AlN, at 3 GPa by DFT-PBEsol => direction-averaged hole mass m_h (harmonic mean) 0.653 m0
LiV2O4 in Fd-3m, -1.5% uniaxial strain along [001] by DFT-PBEsol => magnetic moment per atom 0.36 μB per atom
cubic Ba2TiSnO6 in Fm-3m, +2.4% biaxial strain in the (001) plane by r2SCANh => calculated band-gap energy 3.94 eV
bromargyrite (AgBr), started as rocksalt by GFN1-xTB (tight binding) => bulk modulus B 55 GPa; vs experiment: bulk modulus = 40.5 GPa (300 K)
cubic Sr2GaNbO6 in Fm-3m by DFT-PBEsol => ΔH_f -2.83 eV per atom
trigonal In2Ga4N3As3 in P3m1 by PET-OMat-S (machine-learned potential) => lowest zone-centre optic mode frequency (negative when imaginary) -25.03 cm^-1
BiInS3, sheet by SCAN => calculated E_g (direct) 2.045 eV
monoclinic In2GaAlO6 in Cm, +6.75% shear strain between [001] and [010] by DFT-PBEsol => electron effective mass 0.23 m0